First-principles data

Q: What does PBEsol give for SnMg2SiAs4 (space group I-4, tetragonal) (-2% (100) biaxial strain)?
A: The electron effective mass is 0.11 electron masses.

Task: estimate the r2SCAN50 result for CuNCO (space group Pm).
Answer: calculated band gap 5.3 eV

Q: What does r2SCANh give for CuGaBaS3 (space group Cmcm, orthorhombic)?
A: The calculated band gap is 0.6 eV.

Q: What does rVV10 give for C10H24N2NiO6 (space group C2, monoclinic) (P = 1 GPa)?
A: The lowest optical phonon at the zone centre (negative if imaginary) is -27.68 cm⁻¹.

Q: What does PET-OMat-S (machine-learned potential) give for ZnNiGe6N6 (space group Fm-3m, cubic)?
A: The lowest optical phonon at the zone centre (negative if imaginary) is -74.39 cm⁻¹.

Q: What does PBEsol give for Cu4Ru2NbTa (space group Pmm2, orthorhombic) (-1% uniaxial deformation along [001])?
A: The volume is 13 Å³ per atom.

Q: What does PBEsol give for GaAu4Eu2Ge3 (space group P-4m2, tetragonal)?
A: The formation energy is -0.6 eV per atom.

Task: estimate the r2SCAN+D3(BJ) result for CdN3 (space group P2_1/c, monoclinic).
Answer: hole mass (harmonic mean over directions) 0.507 m_e

Q: What does HSE06 give for AlCuSiTe4 (space group I-4, tetragonal)?
A: The volume is 30 Å³ per atom.

Task: estimate the r2SCAN result for Fe2CrCSn (space group P4/mmm, tetragonal) (remark: doubtful; without LO-TO splitting).
Answer: highest zone-center phonon 585 cm⁻¹

Task: estimate the GW (G0W0 from PBE) result for Pb2ZrCaO6 (space group P4mm, tetragonal).
Answer: calculated band gap 1.5 eV

Q: What does PBEsol give for CrTi4N4 (space group I4/m, tetragonal)?
A: The bulk modulus is 253 GPa.

Task: estimate the r2SCAN result for CuPdLa2O6 (space group R-3, rhombohedral) (+1% (0001) biaxial strain).
Answer: lattice constant a 5.708 Å, lattice constant c 13.09 Å, density 7.332 g/cm³, mean distance to the nearest neighbour 2.095 Å, shortest distance from Cu to its first shell of neighbours 2.012 Å and longest distance from Cu to its first shell of neighbours 2.012 Å

Task: estimate the PBEsol result for Ga2In (space group I4/mmm, tetragonal) (under uniaxial strain of +3% in the [100] direction, other dimensions fixed).
Answer: calculated band gap 0.0 eV

Q: What does PBEsol give for CuPt6Fe (space group I4/mmm, tetragonal)?
A: The formation energy is -0.1 eV per atom.

Task: estimate the r2SCAN result for Ge9Sn (space group I-4, tetragonal) (-0.8% (001) biaxial strain).
Answer: volume 24 Å³ per atom

In the lab, Ba2BiTaO6 (R-3) shows a band gap of 3.2 eV (film, 40 nm, optical absorption).
Task: estimate the evGW0@PBEsol result for Ba2BiTaO6 (space group C2/m) (+1.5% uniaxial strain along [001], other dimensions held).
Answer: calculated smallest direct gap 3.599 eV and median energy of the optical transitions 7.906 eV

Task: estimate the LDA result for Sn5Se7 (space group P-3m1, trigonal) (at the lattice parameters of Sn5Te7).
Answer: density of states within about 0.4 eV of the Fermi level 0.439 states/eV per atom

Task: estimate the HSE12s result for RuSc2Mg (space group P4/mmm, tetragonal).
Answer: bulk modulus 74 GPa

Q: What does B3PW91 give for BiCu2SbS2Cl4 (space group Amm2, orthorhombic)?
A: The calculated band gap is 1.7 eV.

Q: What does HSE06 give for ScIn2YN4 (space group Pmm2)?
A: The density is 5.504 g/cm³, the mean distance to the nearest neighbour is 2.143 Å, the lattice constant a is 3.583 Å, the lattice constant b is 7.189 Å, the lattice constant c is 4.914 Å and the mean distance from the In site to its 4 nearest neighbours is 2.180 Å.

Q: What does optPBE-vdW give for HgCu2SiS2TeSe (space group P1, triclinic) (-3% (001) biaxial strain)?
A: The calculated band gap is 0.4 eV.

Task: estimate the Stillinger-Weber (force field) result for Cd5SSeTe3 (space group Cm, monoclinic) (+3% (001) biaxial strain).
Answer: energy relative to the unstrained cell 12.81 meV/atom and mean in-plane stress, positive in tension 2.180 GPa

Task: estimate the HSE06 result for Zn4Cd2MgTe7 (space group R3m, rhombohedral) (-0.75% (0001) biaxial strain).
Answer: calculated smallest direct gap 1.768 eV

Task: estimate the PBEsol result for In3Y6O2 (space group I4/mmm, tetragonal) (+0.8% (001) biaxial strain).
Answer: calculated band gap 0.0 eV

Q: What does PBEsol give for CoAgRb2Cl6 (space group P-3m1, trigonal)?
A: The lowest optical phonon at the zone centre (negative if imaginary) is 45.55 cm⁻¹.

Task: estimate the sX-LDA result for Cd2BeSSe2 (space group Imm2, orthorhombic) (at the lattice parameters of BeZn2SSe2).
Answer: calculated band gap 2.4 eV

Q: What does PBEsol give for CoTi2N2 (space group I4/mmm, tetragonal)?
A: The density of states within about 0.2 eV of the Fermi level is 0.354 states/eV per atom and the spin polarisation near the Fermi level is 40.38 %.

Q: What does r2SCAN+D3(BJ) give for Pt2TiS2Se4 (space group P3m1, trigonal)?
A: The density of states within about 0.2 eV of the Fermi level is 0.210 states/eV per atom.

Task: estimate the r2SCAN result for ScCsTe2 (space group P6_3/mmc, hexagonal).
Answer: volume 36 Å³ per atom

Q: What does r2SCAN give for Bi2ZrNb3P2 (space group P3m1, trigonal)?
A: The elastic constant C33 is 176.1 GPa, the elastic constant C44 is 95.36 GPa, the Poisson's ratio (Hill average) is 0.304, the longitudinal speed of sound in a polycrystal is 4.831 km/s, the transverse speed of sound in a polycrystal is 2.566 km/s and the elastic Debye temperature is 313.2 K.

Q: What does PBEsol give for CrTi2CN2 (space group Fmm2, orthorhombic) (P = 8 GPa)?
A: The volume is 9 Å³ per atom.